Y$_2$AlN$_3$ in Immm | DFT-r2SCAN | volume per atom 12.7 Å3/atom
PbSnSeTe in Amm2, biaxially strained by +1% in the (010) plane | DFT (LDA) | volume per atom 28.3 Å3/atom
IrNiCu in P3m1 | DFT-HSE06 | volume per atom 12.8 Å3/atom
Cs$_2$Ag$_2$HfSe$_3$S in P1 | DFT-HSE06 | volume per atom 32.3 Å3/atom
Na$_2$POF$_5$ in Imm2 | DFT-HSE06 | volume per atom 14.8 Å3/atom
bixbyite In2O3 in Ia-3, +1.2% biaxial strain in the (001) plane | DFT-r2SCAN | volume per atom 13.3 Å3/atom; vs experiment: unstrained In2O3 (Ia-3): volume 12.94 Å³/atom (diffraction)
Nb$_2$AsP in Imm2 | BLYP | volume per atom 17.9 Å3/atom
Cu2ZnGeTe4 in I-42m | DFT-HSE06 | volume per atom 27.5 Å3/atom